Computed values

Q: What does DFT-PBEsol give for ordered AlAs0.2Sb0.8 (No. 119)?
A: The mean atomic volume is 28.0 Å³ per atom.

Task: estimate the vdW-DF3-opt2 result for Cd3HgS3Se (No. 6).
Answer: mean atomic volume 26.5 Å³ per atom

Experiment gives Bi2O3 (P21/c) a volume of 16.51 Å³/atom (diffraction).
Q: What does MACE-MPA-0 (machine-learned potential) give for alpha-Bi2O3 (P21/c)?
A: The mean atomic volume is 17.2 Å³ per atom.

Task: estimate the r²SCAN+rVV10 result for HfFe4Au (No. 216).
Answer: mean atomic volume 13.8 Å³ per atom

Q: What does r²SCAN+D4 give for LaLuCu2O2Se2 (No. 99) (+1% biaxial strain in the (100) plane)?
A: The mean atomic volume is 17.0 Å³ per atom.

Q: What does Tersoff (force field) give for GeSi5 (No. 44)?
A: The mean atomic volume is 20.4 Å³ per atom.

Q: What does MS-PBEl give for gallium(III) antimonide?
A: The mean atomic volume is 29.4 Å³ per atom.

Q: What does DFT-r2SCAN give for Ra2LaMoO6 (No. 225)?
A: The mean atomic volume is 16.4 Å³ per atom.